{"formula": "zinc-blende GaSb", "case": "(110) surface plane, 8.8 Å film", "xc": "PBE+rVV10L", "ionization potential [eV]": 4.55, "measured": "ionisation energy 4.91 eV ((110) face)"}
{"formula": "In5GaTe4Se2", "case": "sheet", "xc": "GGA-PBEsol", "ionization potential [eV]": 5.52}
{"formula": "hexagonal CsCdBr3", "case": "(10-10) surface plane, 6.6 Å film", "xc": "GGA-PBEsol", "ionization potential [eV]": 5.73}
{"formula": "trigonal ordered Ga0.5Al0.5Sb", "sg": "P3m1, no. 156", "case": "(11-20) surface plane, 4.4 Å film", "xc": "PBE0@PBE", "ionization potential [eV]": 5.90}
{"formula": "trigonal InGaNAs", "sg": "P3m1, no. 156", "case": "(11-20) surface plane, 5.6 Å film", "xc": "GGA-PBE", "ionization potential [eV]": 5.06}
{"formula": "P-Cu2WS4", "case": "sheet, 4 layers", "xc": "optB88-vdW", "ionization potential [eV]": 5.96}
{"formula": "SrPbZrTiO6", "sg": "I-4", "case": "(100) surface, 8.6 Å film", "xc": "r²SCAN", "ionization potential [eV]": 6.00}
{"formula": "trigonal YNaOS", "sg": "P3m1, no. 156", "case": "(11-20) surface plane, 6.4 Å film", "xc": "GGA-PBEsol", "ionization potential [eV]": 4.70}
{"formula": "rhombohedral cadmium indium aluminum oxide (CdInAlO4)", "sg": "R3m, no. 160", "case": "(11-20) surface plane, 8.3 Å film", "xc": "PBE+D3", "ionization potential [eV]": 5.94}
{"formula": "α-GeSe", "sg": "Pnma, no. 62", "case": "sheet, 2 layers", "xc": "HSE06@PBE", "ionization potential [eV]": 4.80, "measured": "GeSe (orthorhombic layered, Pnma): ionisation energy 5.48 eV (XPS)"}
{"formula": "rhombohedral GaAlNP", "sg": "R3m, no. 160", "case": "(11-20) surface plane, 10.3 Å film", "xc": "GGA-PBEsol", "ionization potential [eV]": 4.51}
{"formula": "trigonal GaAl2PAs2", "sg": "P3m1, no. 156", "case": "(11-20) surface plane, 4.0 Å film", "xc": "PBE+D3(BJ)", "ionization potential [eV]": 5.59}